Simulation summary

According to optB88-vdW, rhombohedral KIrSe2 (R-3m) has a volume of 23.0 Å^3/atom.

At the HSE06 hybrid DFT level, PbCuPt2O6 (Cmmm) (on the lattice of PbPdPt2O6) shows a total magnetic moment per atom of 0.10 μB per atom.

According to DFT (PBEsol), CoPtAl6 (R3m) has a mean density of states in a window of roughly ±0.2 eV centred on EF of 0.575 states/eV per atom, a spin polarisation near the Fermi level of -26.33 % and a maximum spin magnetic moment on a single atom of 0.984 Bohr magnetons.

At the HSE03 level, tetragonal Cs2AgSnBr5Cl (I4mm) shows a theoretical E_gap of 0.00 eV.

At the BEEF-vdW level, orthorhombic LuSe2 (Pmmn) ([100] axis strained uniaxially by +1.5%) (remark: doubtful: the cells may differ in a second way, such as a distortion that only some of them made, so their differences needn't come from the stated change) shows a mean density of states in a window of roughly ±0.4 eV centred on EF of 0.077 states/eV per atom.

According to r2SCAN meta-GGA, L10 AuCu (P4/mmm) (+0.8% uniaxial strain along [110]) has an avg. transverse strain εT of -0.335 %.

At the r2SCAN meta-GGA level, trigonal ordered Zr1.5Ti0.5CSn (P3m1) shows a mean density of states in a window of roughly ±0.2 eV centred on EF of 0.414 states/eV per atom.

At the HSE06 hybrid DFT level, tetragonal CrRuPd6 (P4/mmm) (remark: doubtful) shows an enthalpy of formation of -0.11 eV/atom.

According to DFT (PBEsol), triclinic Ag3AuHg2O8 (P-1) has a theoretical lowest direct band-gap energy E_dir of 0.787 eV.

At the r2SCAN meta-GGA level, hexagonal ordered Ta0.5Nb0.5Pd3 (P-6m2) (-2% (11-20) biaxial strain) shows a strain perpendicular to the (11-20) plane of 1.830 %.

According to HSE06 hybrid DFT, monoclinic In3AsS3 (Cm) has a theoretical E_gap of 1.23 eV.

At the PET-MAD-S 1.6 (machine-learned potential) level, tetragonal Lu3O4I (P4/mmm) (in the unit cell of Lu3O4At) shows a B0 of 60 GPa.

According to rVV10, C14H24Sn2 (C2/m) (remark: doubtful) has a mh* (harmonic average over directions) of 2.455 mₑ.

According to HISS, orthorhombic NiPd4In (Cmmm) (remark: doubtful: it relaxed to a cell whose proportions differ from the given one's by over 8%) has a total magnetic moment per atom of 0.17 μB per atom.

At the r2SCAN meta-GGA level, rhombohedral CuGePSe (R3m) (+0.75% (10-10) biaxial strain) shows a lattice parameter c of 19.20 Å, a D_calc of 4.987 g cm⁻³, a mean nearest-neighbour distance of 2.286 Å, a smallest first-neighbour distance of germanium of 2.367 Å, a longest Ge bond length in the first coordination shell of 2.427 Å and a strain perpendicular to the (10-10) plane of -0.725 %.

At the SG4 level, orthorhombic Nb2W3Pt (Cmmm) shows a mean density of states in a window of roughly ±0.2 eV centred on EF of 1.007 states/eV per atom.

At the mBEEF level, GaSnBi (I4mm) (-0.5% biaxial strain in the (100) plane) shows a mean density of states in a window of roughly ±0.2 eV centred on EF of 0.485 states/eV per atom and a mean Fermi speed of 11.32 10⁵ m/s.

At the DFT (PBEsol) level, Ti4Mo3 (Cm) (at 5 GPa) shows a mean density of states in a window of roughly ±0.2 eV centred on EF of 1.157 states/eV per atom.

According to AM05, trigonal ordered Mg0.5Zn0.5MoP2 (P-3m1) has a mean density of states in a window of roughly ±0.2 eV centred on EF of 0.226 states/eV per atom.

According to SCAN, Pb6GeSi5 (P3m1) (remark: doubtful: it includes the strain energy of another functional's geometry) has an enthalpy of formation of 0.34 eV/atom.

According to PET-OMAD-S+D3(BJ) (machine-learned potential), SrHgGeSe4 (Ama2) (at 2 GPa) has a volume of 24.5 Å^3/atom. Measurements on SrHgGeSe4 (Ama2) at ambient pressure find a volume of 27.61 Å³/atom (293 K, diffraction).

According to DFT (PBEsol), SrMoFeP2 (I-4m2) (spins up-up-down) has a mean density of states in a window of roughly ±0.4 eV centred on EF of 0.715 states/eV per atom, a spin polarisation near the Fermi level of -7.50 % and a maximum spin magnetic moment on a single atom of 1.738 Bohr magnetons.

According to HSE06 hybrid DFT, tetragonal Co3FePdNi3 (P4mm) has a total magnetic moment per atom of 1.44 μB per atom.

According to HSE06 hybrid DFT, trigonal Ca2PdAu3In2 (P3m1) (pressurized to 1 GPa) has a theoretical E_gap of 0.00 eV.

At the TM level, rhombohedral Sc6TeO12 (R-3) (pressurized to 4 GPa) shows a median optical transition energy of 8.266 eV.

According to HSE06 hybrid DFT, triclinic Ti2TaMoC3 (P1) has a mean density of states in a window of roughly ±0.4 eV centred on EF of 0.294 states/eV per atom.

According to MACE-MPA-0 (machine-learned potential), cubic BaBiN3 (Pm-3m) (in the unit cell of BaBiO3) has a longitudinal acoustic velocity (polycrystalline average) of 4.237 km/s, a polycrystalline transverse sound velocity of 2.334 km/s and a Debye temperature ΘD from the average sound velocity of 299.3 K.

At the HSE06+D3 level, triclinic C34H44 (P-1) (pressurized to 0.5 GPa) shows a volume of 7.9 Å^3/atom. Measurements on C34H44 (P-1) at ambient pressure find a volume of 8.63 Å³/atom (223 K, diffraction).

According to HSE06 hybrid DFT, trigonal Ga2Al4P5As (P3m1) (-3% (0001) biaxial strain) has a volume of 19.9 Å^3/atom.

According to PBEsol+U+SOC, rhombohedral GdLiS2 (R-3m) (in the unit cell of GdInS2) has a maximum spin magnetic moment on a single atom of 6.833 Bohr magnetons and a largest orbital moment magnitude on any atom of 0.006 Bohr magnetons.

At the PET-OMat-S (machine-learned potential) level, orthorhombic CaMoN2 (Pmmn) shows an enthalpy of formation of -0.75 eV/atom.

According to MACE-MPA-0 (machine-learned potential), hexagonal TiC (P-6m2) (in the unit cell of WC) has a B0 of 281 GPa. Measurements on unstrained TiC (rock-salt, Fm-3m) find a bulk modulus of 242 GPa.